formula & symmetry & functional & result & experiment \\
\hline
NaPd2Si2 & I4/mmm & r²SCAN & volume 16.9 Å³ per atom & - \\
ZnCaOSe & P6$_3$mc, hexagonal & HSE06 & computed band gap 3.24 eV & - \\
WGaCs$_3$O$_6$ & P2, monoclinic & r²SCAN & static dielectric constant 7.7 & - \\
Pb3SnS3I2 & P3m1 & r²SCAN+rVV10 & mean electron effective mass 0.41 electron masses & - \\
Cd3O2S & Cmc21 & HSE06 & computed band gap 1.47 eV & - \\
Pt$_7$Pd & Fm$\bar{3}$m, cubic & r²SCAN & density 20.08 g/cm³; energy above competing phases -1 meV/atom; cohesive energy 5.50 eV/atom & - \\
K2ZnBr4 & P21/m & HSE06 & computed least direct gap 4.96 eV & - \\
Ru$_2$HfSc & Fm$\bar{3}$m, cubic & PBEsol with the coupling to phonons & Sommerfeld coefficient γ 4.48 mJ/(mol K²) & - \\
Y$_2$O$_6$C$_4$ & C2/m, monoclinic & r²SCAN+rVV10 & lowest optical vibration 96 cm⁻¹; highest vibration at Γ, with the longitudinal shift 1859 cm⁻¹; total width of the hyperbolic ranges 495 cm⁻¹; lowest polar vibration 98 cm⁻¹ & - \\
CdSb2O6 & P-31m & HSE06 & computed band gap 3.63 eV & band gap 3.48 eV (powder, diffuse reflectance) \\
Ruddlesden-Popper ZrBa$_2$O$_4$ & - & DD-r²SCANH with spin-orbit coupling & computed band gap 5.65 eV & - \\
Be$_2$B$_3$P$_7$O$_{24}$ & P2, monoclinic & r²SCAN+rVV10 & net magnetic moment 0.00 μB per atom & - \\